First-principles data

When Si (Ia-3) at ambient pressure is measured, the volume is 18.26 Å³/atom (diffraction). r2SCAN meta-GGA gives Si-III (at 4.5 GPa) a cell volume per atom of 18 Å³/atom.
DFT-LDA predicts that TaVCSe2 [No. 156] has a cell volume per atom of 15 Å³/atom.
DFT (PBEsol) predicts that CuGa3As2Se2 [No. 115] has a Voigt–Reuss–Hill shear modulus of 34.74 GPa, an aggregate Young's modulus Y (VRH) of 89.21 GPa, an elastic stiffness constant C11 of 121.9 GPa, an elastic stiffness constant C12 of 31.62 GPa, an elastic stiffness constant C13 of 53.30 GPa and an elastic stiffness constant C33 of 98.96 GPa.
MACE-MPA-0 (machine-learned potential) predicts that Ca2Cu2PAs [No. 187] (-0.8% uniaxial strain along [1-100]) has a strain energy of 0.504 meV per atom and a tension-positive uniaxial stress of -1.036 GPa.
OFR2 gives VTaNbC3 [No. 44] (remark: doubtful: it includes the strain energy of another functional's geometry) an enthalpy of formation of -0.6 eV per atom.
DFT (PBEsol) gives Ti2Pt2GeSi [No. 160] (-2.25% uniaxial strain along [0001], other dimensions held) a strain energy of 8.424 meV per atom and a tension-positive uniaxial stress of -7.017 GPa.
PET-OMAD-S (machine-learned potential) gives AgBiF4 [P4/mmm] an elastic stiffness constant C44 of 14.10 GPa, a Voigt-Reuss-Hill Poisson ratio ν_VRH of 0.364, an isotropic aggregate VP of 3.893 km s⁻¹, a transverse sound velocity vt of the polycrystalline aggregate of 1.802 km s⁻¹ and an elastic Debye temperature θD of 244.7 K.
r2SCAN+D3(BJ) predicts that CsRb2TaTe4 [No. 121] has an enthalpy of formation of -1.0 eV per atom.
PET-OMAD-S (machine-learned potential) gives SnPb2SSe2 [P-3m1] an elastic stiffness constant C44 of 42.96 GPa, a Voigt-Reuss-Hill Poisson ratio ν_VRH of 0.299, an isotropic aggregate VP of 3.277 km s⁻¹, a transverse sound velocity vt of the polycrystalline aggregate of 1.754 km s⁻¹ and an elastic Debye temperature θD of 194.8 K.
r2SCAN meta-GGA predicts that W3Fe [No. 166] has a magnetic moment of 0.0 Bohr magnetons per atom.
DSH predicts that C5H3ClN2O2 [No. 1] (at 2 GPa) has a theoretical minimum direct energy gap of 5.056 eV.
TM gives MgZrIrIn [F-43m] a harmonic average of the effective mass of holes over crystal directions of 0.578 mₑ.
DFT (PBEsol) gives BeOsGe [No. 107] an elastic stiffness constant C33 of 472.0 GPa, an elastic stiffness constant C44 of 186.3 GPa, a Voigt-Reuss-Hill Poisson ratio ν_VRH of 0.206, an isotropic aggregate VP of 6.056 km s⁻¹, a transverse sound velocity vt of the polycrystalline aggregate of 3.686 km s⁻¹ and an elastic Debye temperature θD of 528.9 K.
HSE06+D3(BJ) predicts that Zr2SSe2Te [No. 6] has an enthalpy of formation of -1.5 eV per atom.
optB88-vdW+U gives Zn3S2Te [No. 156] a cell volume per atom of 23 Å³/atom.
MS2 predicts that SnSiGe2 [No. 156] (at 1.5 GPa) has a theoretical E_gap of 0.0 eV.
DFT (PBEsol) gives Y2C [P-3m1] an average DOS within approximately ±0.2 eV of the Fermi level of 0.983 states/eV per atom, an average Fermi velocity of 2.392 10⁵ m/s and a total energy with respect to the R-3m structure of 22.40 meV per atom.
PET-OMat-S (machine-learned potential) predicts that Sc2HfPd [No. 123] (remark: without LO-TO splitting) has a highest Γ-point phonon frequency of 223 cm-1.
r2SCAN meta-GGA predicts that Cd4SSeTe2 [R3m] (at 3 GPa) has a cell volume per atom of 24 Å³/atom.
HSE06 hybrid DFT predicts that orthorhombic CsPbBr3 has a theoretical E_gap of 3.7 eV.
HSE12s predicts that InAl2 [R-3m] has an elastic stiffness constant C33 of 68.39 GPa, an elastic stiffness constant C44 of 6.89 GPa, a Voigt-Reuss-Hill Poisson ratio ν_VRH of 0.391, an isotropic aggregate VP of 3.881 km s⁻¹, a transverse sound velocity vt of the polycrystalline aggregate of 1.642 km s⁻¹ and an elastic Debye temperature θD of 193.4 K.
DFT (PBEsol) predicts that Sc2Ni2Si [No. 71] (-2.25% biaxial strain in the (001) plane) has a cell volume per atom of 15 Å³/atom.
PET-OMat-S (machine-learned potential) predicts that YScSe2 [No. 123] has a Voigt–Reuss–Hill shear modulus of 22.56 GPa, an aggregate Young's modulus Y (VRH) of 61.45 GPa, an elastic stiffness constant C11 of 107.7 GPa, an elastic stiffness constant C12 of 91.95 GPa, an elastic stiffness constant C13 of 23.39 GPa and an elastic stiffness constant C33 of 175.6 GPa.
HSE06+D3(BJ) gives Hg3GeS4 [P1] a cell volume per atom of 23 Å³/atom.